Formula	Space group	Case	Method	Remark	Result	experiment
FeSnNi6	P4/mmm	-	MACE-MPA-0 (machine-learned potential)	-	lowest optical phonon at the zone centre (negative if imaginary) 75.40 cm⁻¹	-
Sc4Pt2CoNi	R-3m	at 8 GPa	GGA-PBEsol	-	density of states within about 0.2 eV of the Fermi level 0.614 states/eV per atom	-
MgCuP	P4/nmm	-	HSE	-	bulk modulus 96 GPa	-
Sc4CdCu2Zn	R-3m	-	r²SCAN	-	density 5.412 g/cm³; mean distance to the nearest neighbour 2.828 Å; lattice constant a 4.718 Å; lattice constant c 23.14 Å; mean distance from the Cd site to its 8 nearest neighbours 2.940 Å	-
Mn2FeAs	F-43m, cubic	+1% equibiaxial strain in (110)	PBEsol+DMFT	-	largest lasting moment of a d shell in the paramagnet 2.807 μB; largest instantaneous moment of a d shell 3.104 μB	-
Ti2Co4IrPt	P4/mmm, tetragonal	-	r²SCAN	-	volume 12.4 Å³ per atom	-
PdAg3Au3In5	P3m1, trigonal	constrained to the PdNi3Au3In5 lattice	DFT-LDA	-	density of states within about 0.4 eV of the Fermi level 0.349 states/eV per atom	-
La2V2B3	C2/m, monoclinic	-	PET-OMat-S (machine-learned potential)	-	lowest optical phonon at the zone centre (negative if imaginary) 92.08 cm⁻¹	-
Nb3Te	Pm-3n	-	HSE	-	calculated band gap 0.00 eV	band gap = 0 eV (A15, a metal, no gap)
LaPtAl	C2/m	-	HSE	-	formation energy -1.09 eV per atom	-
Ba5YC6	C2/m, monoclinic	-	PET-OMAD-S (machine-learned potential)	-	volume 21.8 Å³ per atom	-
RbScS2	P63/mmc	-	WC	doubtful: it includes the strain energy of another functional's geometry	formation energy -1.97 eV per atom	-
rock-salt InAs	Fm-3m	at 2 GPa	GFN1-xTB (tight binding)	-	volume 19.1 Å³ per atom	InAs (F-43m) at ambient pressure: volume = 27.79 Å³/atom (diffraction)
Ge3Ga2Te6	R-3m, rhombohedral	-	r2SCAN+rVV10	-	density 6.352 g/cm³; mean distance to the nearest neighbour 2.836 Å; lattice constant a 4.085 Å; lattice constant c 60.93 Å; mean distance from the Ga site to its 6 nearest neighbours 2.900 Å	-
Ca2MnSbO6	C2/m, monoclinic	-	HSE	not the ground state	formation energy -2.28 eV per atom	-
Hf3VS8	R-3m	-	rev-vdW-DF2	-	density of states within about 0.4 eV of the Fermi level 0.333 states/eV per atom; spin polarisation near the Fermi level 76.29 %; largest spin moment on one atom 1.011 μB	-